Task: estimate the HSE06+D3 result for tetragonal BaGeN$_2$ (I$\bar{4}$2d).
Answer: formation energy -0.68 eV/atom

Task: estimate the r2SCAN result for Ni4Cu7Ga (P63).
Answer: volume 11.2 Å³/atom

Task: estimate the HSE06 result for monoclinic AcNbO$_4$ (P2/c).
Answer: calculated least direct gap 5.21 eV

Q: What does HSE06+D3 give for trigonal YSiTe$_3$ (P$\bar{3}$1m)?
A: The net magnetic moment is 0.00 μB/atom.

Task: estimate the r2SCAN result for rhombohedral RbHf$_6$N$_7$ (R3m).
Answer: calculated band gap 0.00 eV

Task: estimate the r2SCAN result for the monoclinic ferrous oxide(10$\bar{1}$) surface (C2/c).
Answer: surface energy 0.36 J/m2

Task: estimate the r2SCAN result for monoclinic Ti$_3$VO$_6$ (Cc).
Answer: bulk modulus 200 GPa

Q: What does r2SCANh give for Mg6Ge9N16 (P1)?
A: The calculated band gap is 2.95 eV.

Task: estimate the rev-vdW-DF2 result for PtGe2Te2I2Cl2 (P-3m1).
Answer: calculated band gap 0.65 eV

Q: What does r2SCAN+rVV10 give for monoclinic Zn$_2$Sb$_3$I (C2/c)?
A: The shear modulus is 23 GPa and the Young's modulus is 58 GPa.

Task: estimate the r2SCAN+rVV10 result for hexagonal rhodium monoboride (P6$_3$/mmc).
Answer: density 9.41 g/cm³, energy above competing phases -67 meV/atom, cohesive energy 6.50 eV/atom and states at Fermi level 0.13 per eV per atom

Q: What does r2SCAN give for Ba4ScHfTa2O12 (R-3m)?
A: The density is 7.83 g/cm³, the energy above competing phases is 15 meV/atom, the cohesive energy is 6.87 eV/atom and the states at Fermi level is 0.20 per eV per atom.

Q: What does DD-r2SCANH with spin-orbit coupling give for triclinic Cs$_6$Ta$_5$NbBrF$_{35}$ (P1)?
A: The calculated band gap is 7.41 eV.

Q: What does r2SCAN give for the (130) surface of SrLa2O4 (Cmcm)?
A: The adsorption energy of whole CH4 in r2SCAN is -0.22 eV.

Task: estimate the HSE06 with spin-orbit coupling where it matters, at 300 K result for tetragonal Ca$_4$CdO$_5$ (I4/m).
Answer: density-of-states mass of the electrons in HSE06 0.41 mₑ

Task: estimate the r2SCAN+rVV10 result for Nb3I6F (Cmce).
Answer: shear modulus 7 GPa and Young's modulus 19 GPa

Q: What does r2SCAN give for a hydrogen interstitial defect in cubic Mg$_3$InTe$_4$ (Pm$\bar{3}$m)?
A: The binding energy of one added H atom is -1.41 eV and the volume that one added H atom takes up is 13.6 Å³.

Q: What does r2SCAN+rVV10 give for Sc2SiAs (Cmcm)?
A: The density is 4.15 g/cm³, the energy above competing phases is 32 meV/atom, the cohesive energy is 5.30 eV/atom and the states at Fermi level is 0.30 per eV per atom.

Task: estimate the HSE06+D3 result for KH11C6O2 (P-1).
Answer: volume 9.6 Å³/atom

Task: estimate the r2SCAN+rVV10 result for tetragonal LiBaMgGaSiN$_4$ (P4$_2$).
Answer: volume 12.4 Å³/atom

Q: What does r2SCAN+rVV10 give for trigonal CsSc$_9$Te$_{12}$ (P$\bar{3}$1m)?
A: The volume is 32.9 Å³/atom.

Q: What does HSE06 give for orthorhombic palladium(II) fluoride (Pbcn)?
A: The calculated least direct gap is 3.53 eV, the calculated band gap with spin-orbit coupling is 3.31 eV, the density is 5.72 g/cm³ and the energy above competing phases is 12 meV/atom.
In the lab, PdF2 (tetragonal, P42/mnm) shows a density of 5.8 g/cm³.

Task: estimate the HSE06 result for SiO2 (Cmc21).
Answer: calculated least direct gap 7.72 eV
Experimentally, SiO2 (P42/mnm) has an optical gap of 8.75 eV (single crystal, 290 K, optical absorption threshold).

Task: estimate the r2SCAN+D4 result for monoclinic LaC$_7$ (C2/m).
Answer: density 4.17 g/cm³, energy above competing phases 10 meV/atom and states at Fermi level 0.22 per eV per atom

Q: What does r2SCAN give for ThOs2P2 (P3221)?
A: The net magnetic moment is 0.00 μB/atom.

Q: What does the study of adsorption in HSE06 (starting from r2SCAN's structures) give for the (110) surface of Ni2GaAl (Fm-3m)?
A: The adsorption energy of COOH by HSE06 is -1.16 eV, the adsorption energy of HCOO by HSE06 is -1.54 eV and the adsorption energy of COOH less that of HCOO by HSE06 is 0.38 eV.

Task: estimate the r2SCAN result for monoclinic zirconium monosulfide (C2/m).
Answer: formation energy -1.62 eV/atom

Task: estimate the r2SCAN result for LiGaO2 (Pnma).
Answer: electronic permittivity by r2SCAN 3.19
As measured, LiGaO2 (Pna21) has an electronic permittivity of 2.99 (along a, spectroscopic ellipsometry).

Task: estimate the r2SCAN result for monoclinic Au$_5$Ga$_6$Al$_6$Si (Cm).
Answer: shear modulus 32 GPa and Young's modulus 87 GPa

Task: estimate the r2SCAN+rVV10 result for LiBi4S7 (P1).
Answer: formation energy -0.51 eV/atom

Task: estimate the r2SCAN result for tetragonal Sr$_2$Th$_2$GeSe$_3$ (I4/mmm).
Answer: formation energy -1.75 eV/atom

Task: estimate the r2SCAN+rVV10 result for rhombohedral PtTe (R$\bar{3}$m).
Answer: volume 22.9 Å³/atom
In experiments on it, the volume is 22.65 Å³/atom (diffraction).